Simulation summary

As measured, bulk ZnS (β, F-43m) has a band gap of 3.6 eV (0 K). Within GGA-PBE, the (110) surface of zinc-blende ZnS [F-43m] (3.8 Å film) is found to have a calculated bandgap of 2.88 eV.
Within GGA-PBE, O₄TiZr(100) [No. 113] (7.2 Å film) is found to have an ionization potential of 7.48 eV.
As₂Ga₆PSb₃ [No. 6] was studied in GGA-PBE, where its lattice constant a equals 5.920 angstrom, its b-axis lattice constant equals 4.204 angstrom and its length of lattice vector c equals 12.64 angstrom.
Within r2SCAN+D3(BJ), As₂BaCu₂(100) [No. 139] (10.5 Å film) is found to have an E_vac − EF of 3.92 eV.
Within LDA, a neutral Be vacancy (site 1 of 5) in Be5CdO6 [Cm] (36-atom cell) is found to have an avg. 1NN radial relaxation around the defect (+ outward, − inward) of 0.185 angstrom and a largest displacement of a host atom of 0.204 angstrom.
GeLuNbO₈Si [No. 119] was studied in GGA-PBE, where its transverse wave speed cT in a polycrystalline solid equals 3.837 km/s and its θD from elastic constants equals 564.0 K.
Within LAK, Ge-I(001) (8.5 Å film, hydrogen-capped) is found to have an ionization potential of 4.97 eV.
The point defect As_P (site 1 of 3) in Ca₂Ni₆P₅ [No. 139] (20% As) was studied in GGA-PBEsol, where its DOS near EF (about ±0.4 eV) equals 0.569 states/eV per atom.
L10 AuCu(110) [No. 123] (6.1 Å film) was studied in LDA (remark: doubtful: it includes the strain energy of another functional's geometry), where its surface energy σ equals 1.62 J m-2.
AlAs₂In₃PSb [No. 38] was studied in PET-OMat-S (machine-learned potential), where its transverse wave speed cT in a polycrystalline solid equals 1.641 km/s and its θD from elastic constants equals 192.8 K.
Experimentally, BP (F-43m) has a band gap of 2.0 eV (300 K). wurtzite BP was studied in HSEsol, where its calculated maximum bandgap in the neighbourhood of the Fermi energy equals 1.595 eV and its calculated gap between the highest occupied and lowest unoccupied levels equals 1.595 eV.
Within PET-OMat-S (machine-learned potential), the point defect Al_Mo in MoTe₄W [No. 187] (1 in 4) (remark: doubtful: it includes the strain energy of another functional's geometry) is found to have a ΔE_sub of 1.91 eV.
Within GGA-PBEsol, the neutral point defect Va_Zr (6-fold site) in Al₂C₄Ta₃Zr₃ [No. 164] (36-atom cell, from the pure elements) is found to have a formation energy E_f of 6.36 eV.
Within PBE+D3, N substituting for S (site 7 of 7) in Sn4S7Se [Pm] (1 in 14) is found to have a maximum local spin moment of 0.868 μB.
Within LDA, rock-salt TiN [Fm-3m] is found to have a DOS near EF (about ±0.4 eV) of 0.411 states/eV per atom.
LiNaNb₂O₆ [No. 146] was studied in HSE06@PBE, where its calculated bandgap equals 5.13 eV.
In the lab, InP (F-43m) shows an electron affinity of 4.35 eV. The (10-10) surface of wurtzite InP [P63mc] (3.6 Å film) was studied in LDA, where its CBM depth below vacuum equals 3.53 eV.
C₃Nb₂Ta [No. 71] (under +2% of biaxial strain in the (001) plane ({110} on the underlying cubic axes)) was studied in GGA-PBE, where its DOS near EF (about ±0.4 eV) equals 0.351 states/eV per atom.
The neutral point defect Ge_C in CGe₃Si₄ [No. 215] (64-atom cell, from the pure elements) was studied in GGA-PBE (remark: doubtful: it includes the strain energy of another functional's geometry), where its formation energy E_f equals -1.05 eV.
A sheet of BiGeSbTe₄ was studied in GGA-PBE, where its lattice constant a equals 4.332 angstrom, its b-axis lattice constant equals 7.513 angstrom, its mean nearest-neighbor separation equals 3.029 angstrom, its out-of-plane distance between the outermost atoms equals 10.98 angstrom and its mean interatomic distance between germanium and its 6 nearest neighbouring atoms equals 3.020 angstrom.
Within HSE03, the neutral point defect Va_Ti in C₂SiTi [No. 160] (28-atom cell) is found to have a calculated gap between the highest occupied and lowest unoccupied levels of 0.000 eV, a net spin magnetization integrated over the cell of 2 μB and a maximum local spin moment of 0.385 μB.
Within SevenNet-0 (machine-learned potential), the neutral point defect Fᵢ in wurtzite CdS (36-atom cell, Cd-rich) is found to have a formation energy E_f of -1.73 eV.
Pt2Mo-type Ni₂V [No. 71] was studied in SevenNet-l3i5 (machine-learned potential), where its ΔHf equals -0.26 eV per atom.
The (010) surface of PtPdSi2 [Pmc21] (6.1 Å film) was studied in GGA-PBE, where its E_vac − EF equals 4.88 eV.